Simulation summary

Experimentally, BN (F-43m) has a density of 3.49 g/cm³ (cubic (c-BN)) and a = 3.62 Å (zincblende, 298 K). BN [F-43m] was studied in rev-vdW-DF2, where its volumetric mass density equals 3.468 g/cm3, its average nearest-neighbor distance ⟨d_NN⟩ equals 1.569 Å, its lattice parameter a equals 3.622 Å and its min. NN distance for B equals 1.569 Å. Within rev-vdW-DF2, TaSi3C3Sn [R3m] is found to have a volumetric mass density of 6.520 g/cm3, an average nearest-neighbor distance ⟨d_NN⟩ of 2.021 Å, a lattice parameter a of 3.092 Å, a lattice constant c of 38.76 Å and a mean first-shell distance at the Ta site of 2.664 Å. Sr2ZrHfO6 [P4/mmm, tetragonal] was studied in GGA-PBE, where its volumetric mass density equals 6.254 g/cm3, its average nearest-neighbor distance ⟨d_NN⟩ equals 2.245 Å, its lattice parameter a equals 5.879 Å, its lattice constant c equals 4.156 Å and its average of the 6 shortest interatomic distances from the Hf site equals 2.072 Å. Co2PtRuSi4 [Pm, monoclinic] was studied in GGA-PBEsol, where its volumetric mass density equals 8.629 g/cm3, its average nearest-neighbor distance ⟨d_NN⟩ equals 2.303 Å, its lattice parameter a equals 5.419 Å, its length of lattice vector b equals 3.059 Å, its lattice constant c equals 6.111 Å and its conventional unit cell angle β equals 90.29 °. Experimentally, unstrained RbMnF3 (Pm-3m) has a density of 4.356 g/cm³ (single crystal). Within r2SCAN meta-GGA, perovskite RbMnF3 (+2.4% (001) biaxial strain) is found to have a volumetric mass density of 4.211 g/cm3, an average nearest-neighbor distance ⟨d_NN⟩ of 2.297 Å, a shortest bond length from Rb to its first coordination sphere of 3.000 Å, a maximum distance from Rb to its first-shell neighbors of 3.060 Å and an out-of-plane strain ε_⊥ for the (001) orientation of -1.598 %. GaIn3As2Sb2 [P3m1, trigonal] was studied in GGA-PBEsol, where its volumetric mass density equals 5.588 g/cm3, its average nearest-neighbor distance ⟨d_NN⟩ equals 2.653 Å, its lattice parameter a equals 4.375 Å, its lattice constant c equals 14.48 Å and its average of the 4 shortest interatomic distances from the In site equals 2.718 Å. Within GGA-PBE, Pb2HfTiO6 [P4mm] is found to have a volumetric mass density of 8.853 g/cm3, an average nearest-neighbor distance ⟨d_NN⟩ of 2.078 Å, a lattice parameter a of 4.029 Å and an average of the 5 shortest interatomic distances from the Hf site of 2.039 Å. Within GGA-PBEsol, YScBi2O6 [R3, rhombohedral] is found to have a volumetric mass density of 7.378 g/cm3, an average nearest-neighbor distance ⟨d_NN⟩ of 2.182 Å, a lattice parameter a of 5.804 Å, a lattice constant c of 14.99 Å and an average of the 6 shortest interatomic distances from the Bi site of 2.385 Å. HfZrTaN3 [P-3m1] was studied in GGA-PBE, where its volumetric mass density equals 11.86 g/cm3, its average nearest-neighbor distance ⟨d_NN⟩ equals 2.241 Å, its lattice parameter a equals 3.194 Å, its lattice constant c equals 15.62 Å and its average of the 6 shortest interatomic distances from the Ta site equals 2.215 Å. Experimentally, Pd3As (I-4) has a density of 10.91 g/cm³ (Fe3P type, X-ray density) and a = 9.951, c = 4.817 Å (Ni3P type). Pd3As [I-4, tetragonal] was studied in DFT-LDA, where its volumetric mass density equals 11.18 g/cm3, its average nearest-neighbor distance ⟨d_NN⟩ equals 2.465 Å, its lattice parameter a equals 9.895 Å, its lattice constant c equals 4.782 Å and its average of the 9 shortest interatomic distances from the As site equals 2.524 Å. Within GGA-PBE, Au2SiP2 [Cmcm, orthorhombic] is found to have a volumetric mass density of 8.058 g/cm3, an average nearest-neighbor distance ⟨d_NN⟩ of 2.309 Å, a lattice parameter a of 3.152 Å, a length of lattice vector b of 11.29 Å, a lattice constant c of 11.21 Å and an average of the 9 shortest interatomic distances from the Si site of 3.197 Å. Experimentally, GaPO4 (trigonal (quartz form), P3121) has a density of 3.54 g/cm³ (X-ray density). GaPO4 [I-4, tetragonal] was studied in GGA-PBE, where its volumetric mass density equals 2.921 g/cm3, its average nearest-neighbor distance ⟨d_NN⟩ equals 1.597 Å, its lattice parameter a equals 4.999 Å, its lattice constant c equals 7.492 Å and its average of the 4 shortest interatomic distances from the Ga site equals 1.844 Å. Measurements on unstrained Co3S4 (linneite, cubic, Fd-3m) find a density of 4.86 g/cm³. thiospinel Co3S4 (-1.5% (110) biaxial strain) was studied in GGA-PBE, where its volumetric mass density equals 5.133 g/cm3, its average nearest-neighbor distance ⟨d_NN⟩ equals 2.152 Å, its shortest bond length from Co to its first coordination sphere equals 2.113 Å, its maximum distance from Co to its first-shell neighbors equals 2.250 Å and its out-of-plane strain ε_⊥ for the (110) orientation equals 1.547 %. ScVAs2I2 [Cm] was studied in PBE+D3(BJ), where its volumetric mass density equals 5.071 g/cm3, its average nearest-neighbor distance ⟨d_NN⟩ equals 2.609 Å, its lattice parameter a equals 14.08 Å, its length of lattice vector b equals 3.763 Å, its lattice constant c equals 6.570 Å and its conventional unit cell angle β equals 110.0 °. Within GGA-PBE, ZnCuSi [P-62m, hexagonal] is found to have a volumetric mass density of 5.954 g/cm3, an average nearest-neighbor distance ⟨d_NN⟩ of 2.473 Å, a lattice parameter a of 6.277 Å, a lattice constant c of 3.850 Å and an average of the 15 shortest interatomic distances from the Zn site of 2.942 Å. MoCo2 [Fd-3m, cubic] (+2.4% (001) biaxial strain) was studied in GGA-PBEsol, where its volumetric mass density equals 9.851 g/cm3, its average nearest-neighbor distance ⟨d_NN⟩ equals 2.441 Å, its shortest bond length from Co to its first coordination sphere equals 2.320 Å, its maximum distance from Co to its first-shell neighbors equals 2.369 Å and its out-of-plane strain ε_⊥ for the (001) orientation equals -1.896 %. Within PBE+D3(BJ), Al2SeS [P-6m2, hexagonal] is found to have a volumetric mass density of 3.000 g/cm3, an average nearest-neighbor distance ⟨d_NN⟩ of 2.381 Å, a lattice parameter a of 3.634 Å, a lattice constant c of 15.97 Å and an average of the 4 shortest interatomic distances from the Al site of 2.428 Å. WCrO6 [Fm-3m, cubic] was studied in GGA-PBE (remark: doubtful), where its volumetric mass density equals 5.325 g/cm3, its average nearest-neighbor distance ⟨d_NN⟩ equals 1.827 Å, its lattice parameter a equals 7.453 Å and its average of the 6 shortest interatomic distances from the Cr site equals 1.815 Å. Within rVV10, GaBNSb [R3m] is found to have a volumetric mass density of 5.666 g/cm3, an average nearest-neighbor distance ⟨d_NN⟩ of 1.871 Å, a lattice parameter a of 3.531 Å, a lattice constant c of 17.61 Å and a mean first-shell distance at the B site of 1.541 Å. Within GGA-PBEsol, Pb2SeTe [P3m1, trigonal] is found to have a volumetric mass density of 6.671 g/cm3, an average nearest-neighbor distance ⟨d_NN⟩ of 3.006 Å, a lattice parameter a of 5.286 Å, a lattice constant c of 6.388 Å and an average of the 4 shortest interatomic distances from the Pb site of 3.053 Å. Experiment gives Co (Im-3m) a = 2.827 Å (bcc). Experiment gives Co (α) a density of 8832 kg/m³, or 8.832 g/cm³. body-centered cubic Co was studied in GGA-PBEsol, where its volumetric mass density equals 9.294 g/cm3, its average nearest-neighbor distance ⟨d_NN⟩ equals 2.391 Å, its lattice parameter a equals 2.761 Å and its average of the 8 shortest interatomic distances from the Co site equals 2.391 Å. Within GGA-PBE, LuGa2AlO6 [R3, rhombohedral] (R3 chemical order, 54% hetero-pairs) is found to have a volumetric mass density of 6.881 g/cm3, an average nearest-neighbor distance ⟨d_NN⟩ of 1.954 Å, a lattice parameter a of 5.157 Å and a lattice constant c of 27.50 Å. Ge2SnC3 [P3m1] was studied in r2SCAN meta-GGA, where its volumetric mass density equals 6.070 g/cm3, its average nearest-neighbor distance ⟨d_NN⟩ equals 1.899 Å, its lattice parameter a equals 3.349 Å, its lattice constant c equals 8.447 Å and its average of the 4 shortest interatomic distances from the Sn site equals 2.137 Å. Experimentally, SiC (moissanite (hexagonal), P63mc) has a density of 3.2 g/cm³. Within GGA-PBEsol, SiC [P6_3/mmc, hexagonal] is found to have a volumetric mass density of 3.984 g/cm3, an average nearest-neighbor distance ⟨d_NN⟩ of 2.029 Å, a lattice parameter a of 2.854 Å, a lattice constant c of 4.738 Å and a min. NN distance for Si of 2.029 Å. Within GGA-PBEsol, Ru4GeSi [P-6m2, hexagonal] is found to have a volumetric mass density of 10.44 g/cm3, an average nearest-neighbor distance ⟨d_NN⟩ of 2.480 Å, a lattice parameter a of 4.203 Å, a lattice constant c of 5.250 Å and a mean first-shell distance at the Ru site of 2.698 Å. K2ZnZrS4 [F-43m] was studied in GGA-PBE, where its volumetric mass density equals 1.957 g/cm3, its average nearest-neighbor distance ⟨d_NN⟩ equals 2.831 Å, its lattice parameter a equals 10.72 Å and its average of the 2 shortest interatomic distances from the S site equals 2.321 Å. Within GGA-PBE, Ge6SiO8 [P6_3mc, hexagonal] is found to have a volumetric mass density of 3.883 g/cm3, an average nearest-neighbor distance ⟨d_NN⟩ of 1.845 Å, a lattice parameter a of 7.102 Å, a lattice constant c of 11.59 Å and an average of the 2 shortest interatomic distances from the Ge site of 1.937 Å. RbLiTe2 [P6_3/mmc, hexagonal] was studied in GGA-PBE, where its volumetric mass density equals 3.725 g/cm3, its average nearest-neighbor distance ⟨d_NN⟩ equals 3.090 Å, its lattice parameter a equals 4.995 Å, its lattice constant c equals 14.34 Å and its average of the 6 shortest interatomic distances from the Rb site equals 3.629 Å. Experimentally, YAgSb2 (P4/nmm) has a = 4.276, c = 10.48 Å (polycrystal, quoted from Sologub et al.). Within GGA-PBEsol, YAgSb2 [P4/nmm, tetragonal] is found to have a volumetric mass density of 7.784 g/cm3, an average nearest-neighbor distance ⟨d_NN⟩ of 2.963 Å, a lattice parameter a of 4.272 Å, a lattice constant c of 10.29 Å and an average of the 12 shortest interatomic distances from the Y site of 3.273 Å. Within PBE+D3(BJ), SbB5N6 [P-6m2, hexagonal] is found to have a volumetric mass density of 3.265 g/cm3, an average nearest-neighbor distance ⟨d_NN⟩ of 1.645 Å, a lattice parameter a of 2.848 Å, a lattice constant c of 18.81 Å and an average of the 3 shortest interatomic distances from the Sb site of 1.644 Å. Ge2ZrSiO6 [P4/mmm, tetragonal] was studied in GGA-PBEsol, where its volumetric mass density equals 5.145 g/cm3, its average nearest-neighbor distance ⟨d_NN⟩ equals 1.995 Å, its lattice parameter a equals 3.947 Å, its lattice constant c equals 7.469 Å and its average of the 6 shortest interatomic distances from the Si site equals 1.865 Å. Within GGA-PBE, HgZnS2 [P3m1] is found to have a volumetric mass density of 5.841 g/cm3, an average nearest-neighbor distance ⟨d_NN⟩ of 2.439 Å, a lattice parameter a of 4.026 Å, a lattice constant c of 20.06 Å and an average of the 4 shortest interatomic distances from the S site of 2.484 Å.